Crystal & Symmetry & Case & Method & Remark & Highest-frequency Γ mode without LO–TO splitting [cm⁻¹] & experiment \\
\hline
Ag$_{2}$BeS$_{4}$Sn & I$\bar{4}$ & - & PET-OMat-S (machine-learned potential) & without LO-TO splitting & 492 & - \\
AsCuSeSi & R3m & - & DFT (r2SCAN) & without LO-TO splitting & 457 & - \\
AgNiTi & I4mm & - & hybrid DFT (HSE06) & without LO-TO splitting & 264 & - \\
CrB4 & Immm & +0.8% biaxial strain in the (001) plane & PET-OMAD-S (machine-learned potential) & without LO-TO splitting & 926 & - \\
InAl3N2As2 & P3m1 & at 5 GPa & DFT (r2SCAN) & without LO-TO splitting & 719 & - \\
Cd$_{4}$SeTe$_{4}$Zn & I$\bar{4}$m2 & -1.5% isotropic strain within the (001) plane & PET-MAD-S 1.6 (machine-learned potential) & without LO-TO splitting & 190 & - \\
Ge$_{3}$Si$_{7}$ & Imm2 & under uniaxial strain of +1% in the [010] direction, other dimensions fixed & hybrid DFT (HSE06) & without LO-TO splitting & 507 & Ge3Si7 (alloy, Fd-3m): highest zone-centre phonon = 499 cm⁻¹ (film, Raman) \\
Heusler Fe$_{2}$GaV & - & -2.25% isotropic strain within the (001) plane & DFT (PBEsol) & without LO-TO splitting & 327 & - \\